compound & space group & system & expt. & method & remark & result \\
\hline
Li2BeSiO4 & C2221 & - & - & GGA-PBEsol & - & harmonic mean of the directional hole effective masses 2.132 m₀ \\
AgBiO$_2$ & P4mm & - & - & PBE+D3(BJ) & doubtful: the gap is so narrow that the bands may be crossed or inverted & calculated E$_g$^dir 0.505 eV \\
Cr$_4$NbTa & F-43m & - & - & GGA-PBEsol & - & density of states within about 0.2 eV of the Fermi energy 1.029 states/eV per atom \\
CoCuGeSi & Pmc2$_1$ & ε_[010] = +2.4%, uniaxial & - & AM05 & - & density of states within about 0.2 eV of the Fermi energy 0.334 states/eV per atom; elastic strain energy 2.943 meV/atom; uniaxial stress σ (positive in tension) 3.072 GPa \\
lutetium trifluoride (LuF$_3$) & P-3m1 & +4.5% [1-100]/[11-20] shear strain & unstrained LuF3 (Pnma): highest zone-centre phonon = 528 cm⁻¹ (295 K, polarized Raman) & GGA-PBEsol & without LO-TO splitting & top zone-centre optical mode 463 cm⁻¹ \\
CaHf$_2$O$_6$Sr & Fm-3m & - & - & PBE0 & - & calculated E$_g$ 6.06 eV \\
Bi$_2$S$_2$Te & I4/mmm & under 2 GPa pressure & - & SevenNet-0 (machine-learned potential) & doubtful: it relaxed to a cell whose proportions differ from the given one's by over 8% & V/N 26.5 Å3/atom \\
HfN$_3$Si$_2$ & I4/mmm & - & - & GGA-PBEsol & doubtful & formation energy per atom -0.42 eV atom⁻¹ \\
Al2O3 & R3m & - & Al2O3 (corundum, R-3c): highest zone-centre phonon = 751 cm⁻¹ (ceramic, Raman backscattering) & PET-OMAD-S (machine-learned potential) & without LO-TO splitting & top zone-centre optical mode 861 cm⁻¹ \\
In$_4$SSe$_2$Te & P3m1 & - & - & PBE+D3(BJ) & - & formation energy per atom -0.43 eV atom⁻¹ \\
PtSn4 & Ccce & +2% biaxial strain in the (001) plane & - & revPBE & - & density of states within about 0.2 eV of the Fermi energy 0.360 states/eV per atom; elastic strain energy 6.639 meV/atom; average in-plane normal stress (+ tensile, − compressive) 1.762 GPa \\
copper (Cu) & Fm-3m & - & shear modulus = 46.4 GPa (fcc), Young's modulus = 117 GPa (bulk material), C11 = 170 GPa (fcc), C12 = 121.4 GPa (fcc) & RPBE & - & density of states within about 0.2 eV of the Fermi energy 0.310 states/eV per atom; ⟨v$_F$⟩ 10.81 10⁵ m/s; Voigt–Reuss–Hill shear modulus 46.44 GPa; VRH Young's modulus 123.8 GPa; elastic constant C$_{11}$ 155.4 GPa; elastic constant C$_{12}$ 107.1 GPa \\
Fe2PtNi & Pmmm & - & - & PW91 & - & density of states within about 0.2 eV of the Fermi energy 0.607 states/eV per atom; ⟨v$_F$⟩ 4.217 10⁵ m/s; spin polarization near the Fermi level -40.24 %; largest on-site spin moment 2.712 μB \\
cubic caesium calcium bromide & - & - & a = 5.69 Å; CsCaBr3 (Pm-3m): density = 3.72 g/cm³ (Eu2+-doped) & r2SCAN meta-GGA & - & lattice parameter a 5.714 Å; mass per unit volume 3.673 g/cm^3; mean nearest-neighbour distance 3.094 Å \\
BrPW & P-6m2 & - & - & PBE+D3(BJ) & - & mass per unit volume 9.181 g/cm^3; mean nearest-neighbour distance 2.545 Å; lattice parameter a 3.168 Å; lattice constant c 12.27 Å; average nearest-neighbor distance at the 3-coordinate Br site 2.646 Å \\
CuNi & P-6m2 & on the lattice of PdNi & - & DFT-LDA & doubtful & net spin moment 0.06 μB per atom \\
NaMg4Sc intermetallic & F-43m, #216 & -1.2% uniaxial deformation along [111] & - & SevenNet-0 (machine-learned potential) & - & elastic strain energy 0.436 meV/atom; uniaxial stress σ (positive in tension) -0.454 GPa \\
ThCr2Si2-type Co$_2$LaP$_2$ & - & spins antiparallel between neighbouring (001) planes & - & GGA-PBEsol & - & mass per unit volume 6.834 g/cm^3; mean nearest-neighbour distance 2.375 Å \\
nickel digermanide (NiGe$_2$) & Cmce & under biaxial strain of +1% in the (001) plane & - & GGA-PBEsol & - & density of states within about 0.4 eV of the Fermi energy 0.376 states/eV per atom; average in-plane normal stress (+ tensile, − compressive) 2.457 GPa \\
CNTaW & Pmm2 & - & - & rVV10 & - & formation energy per atom -0.56 eV atom⁻¹ \\
Se$_4$TaZr & - & ultrathin sheet & - & PW91 & - & work function φ 4.99 eV \\
Ga12P6As3BiSb2 & P1 & - & - & GGA-PBEsol & - & V/N 22.9 Å3/atom \\
Al$_2$LaO$_6$Y & I-42m & under biaxial strain of -3.6% in the (001) plane & - & MACE-MPA-0 (machine-learned potential) & - & V/N 10.3 Å3/atom \\
Si$_4$Ti$_3$W & Pmm2 & under 6 GPa pressure & - & GGA-PBEsol & - & V/N 14.0 Å3/atom \\
CdIn$_2$Se$_2$Te$_2$ & C2 & - & - & PBEsol+D3(BJ) & - & harmonic mean of the directional hole effective masses 0.129 m₀; Voigt–Reuss–Hill shear modulus 16.21 GPa; VRH Young's modulus 42.57 GPa; ν (Hill average) 0.313; longitudinal sound velocity v$_l$ (polycrystalline) 3.167 km/s \\
C$_2$CoN$_2$S$_2$ & - & ultrathin sheet, biaxially strained in plane by +3% & - & HSE06 hybrid DFT & - & largest on-site spin moment 0.865 μB \\
HfZrN & Cmmm & +2% uniaxial strain along [010] & - & vdW-DF-cx & - & V/N 15.8 Å3/atom \\
SiC & P63/mmc & +2% uniaxial strain along [11-20], other dimensions held & - & CHGNet 0.3.0 (machine-learned potential) & - & frequency of the lowest Γ-point optical mode (negative values denote imaginary frequencies) 200.2 cm⁻¹ \\
B2 CuZr & - & under biaxial strain of +2% in the (111) plane & - & GGA-PBEsol & - & calculated E$_g$ 0.00 eV \\
S$_6$SeTeTi$_4$ & Pm & - & - & PBE+D3(BJ) & - & formation energy per atom -1.30 eV atom⁻¹ \\
α-elemental tin & - & - & volume = 34.19 Å³/atom (diffraction) & GFN1-xTB (tight binding) & - & V/N 34.4 Å3/atom \\
Cl$_9$K$_3$Sb$_2$ & P321 & +3% (0001) biaxial strain, out-of-plane dimension fixed & - & optB88-vdW & - & harmonic mean of the directional hole effective masses 0.854 m₀ \\